Calculated properties

formula & symmetry & theory & cell volume per atom [Å³/atom] & measured \\
\hline
Al4GaIn5As2Sb8 & C2 & DFT-PBEsol & 30.3 & - \\
wurtzite AlP & - & DFT (LDA) & 20.2 & - \\
rutile GeO2 & P42/mnm & SevenNet-0 (machine-learned potential) & 9.7 & volume 9.26 Å³/atom (diffraction) \\
cubic SnCsBr3 & - & DFT-PBEsol & 38.6 & - \\